First-principles data

layered perovskite distrontium titanate; optB86b-vdW; lattice constant a 3.887 Å; lattice constant c 12.583 Å [measured: a = 3.88, c = 12.6 Å (K2NiF4 type, X-ray diffraction)]
α-magnesium dihydride (P42/mnm, no. 136); vdW-DF2; lattice constant a 4.544 Å; lattice constant c 3.003 Å [measured: a = 4.501, c = 3.01 Å (α, rutile)]
orthorhombic trimagnesium diborate (Pnnm, no. 58); r²SCANh; lattice constant a 4.488 Å; lattice constant b 5.376 Å; lattice constant c 8.388 Å [measured: a = 4.497, b = 5.398, c = 8.416 Å (diffraction, on the paper's own axes)]
tetragonal Tl4PbTe3 (I4/mcm, no. 140); hybrid DFT (HSE06); lattice constant a 8.934 Å; lattice constant c 13.384 Å [measured: a = 8.849, c = 13.059 Å (diffraction)]